| crystal | space group | system | theory | volume [Å³ per atom] | measured |
|---|---|---|---|---|---|
| Pb2NbTaO6 | P4/mmm | - | PBEsol | 13.2 | - |
| rhombohedral MoB2 | - | - | PBEsol | 9.0 | MoB2 (P6/mmm): volume 8.27 Å³/atom (diffraction) |
| RhSnTe | P21/c | -3% biaxial strain in the (010) plane | HSE06 | 21.2 | - |
| β-V2O5 | P2_1/m | uniaxial strain ∥ [010]: +2% | rev-vdW-DF2 | 11.5 | unstrained V2O5 (Pmmn): volume 12.80 Å³/atom (292 K, diffraction) |
| Cr4C3O | Cmmm | - | r2SCAN | 9.2 | - |
| CaCoF5 | C2/m | -3% isotropic strain within the (001) plane | r2SCAN | 13.7 | - |
| Al4B2As5Sb | P3m1 | - | LDA | 20.2 | - |
| CaSn2Bi2 | R-3m | -2% isotropic strain within the (10-10) plane | r2SCAN | 31.7 | - |
| MgAg2F8 | I422 | - | vdW-DF-cx | 13.1 | - |
| CsCl-type RhAl | - | +0.75% isotropic strain within the (001) plane | AM05 | 13.2 | - |
| Li7TaO6 | R3 | - | r2SCAN | 9.1 | - |
| RbSiTe2 | I4/mcm | - | PBEsol | 32.2 | - |